r2SCAN run on orthorhombic Bi2O5Si in Cmc2_1 finished: calculated band gap = 3.31 eV
a photovoltaic cell's simulation (drift-diffusion, with HSE06's gap and AMSET on r2SCAN's bands) run on tetragonal ordered Ga0.75Al0.25P in I-42m finished: cell efficiency under the laser at 638 nm = 0.00 %
r2SCAN+rVV10 run on monoclinic B2S6Sr3 in C2/c finished: density = 3.13 g/cm³, energy above competing phases = -10 meV/atom, cohesive energy = 4.98 eV/atom
r2SCAN run on HfSe3 in P21/m finished: density = 7.02 g/cm³, cohesive energy = 4.65 eV/atom
r2SCAN run on omega-phase Zr, (21-30)-oriented surface finished: work function = 3.79 eV; vs measured: Zr (phase not stated): work function 4.12 eV (Richardson plot, bulk metal, thermionic emission)
a calculation of effective masses (r2SCAN on HSE06+D3's structure, without spin-orbit coupling) run on rhombohedral GeScSe3 in R-3 finished: hole mass in the lightest direction = 0.95 mₑ, hole mass in the heaviest direction = 1.27 mₑ, density-of-states mass of the holes = 4.23 mₑ, holes' distance to the next band at their edge = 0.01 eV, holes' least distance to the next band, among the states near their edge = 0.00 eV, distance from the holes' edge to the other spin's = 0.00 eV
RPBE run on Li3Sc(BO3)2 in P21/c, compare: elements finished: volume in RPBE = 10.24 Å³ per atom, formation energy in RPBE = -2.469 eV per atom; vs measured: volume 9.69 Å³/atom (293 K, diffraction)
derived from diffusion Monte Carlo on cohesion (with LDA's fixed nodes) and from the RPA on formation and cohesion (on r2SCAN's orbitals) run on orthorhombic N8Si6Sr in Imm2 finished: shortfall of the RPA's cohesive energy = 0.23 eV per atom
r2SCAN run on tetragonal LaNaO4Ti in P4/nmm finished: calculated band gap = 3.02 eV
r2SCAN run on rhombohedral C3OTi4 in R-3m, (0001)-oriented surface finished: surface energy = 1.41 J/m²
r2SCAN run on Zr5AgSn3 in P63/mcm, (10-11) surface finished: surface energy = 1.55 J/m²
r2SCAN+DMFT at 600 K with a fixed double counting run on tetragonal Fe4Pt in I4/mmm, double counting: fixed, bands: r2scan, kelvin: 600 finished: magnetic ions' share of the states at the poorer edge of the gap by DMFT, taken as 0 if there is no gap or a wide band sets it = 0.00 %, mean lasting moment of the Fe atoms by DMFT = 2.09 μB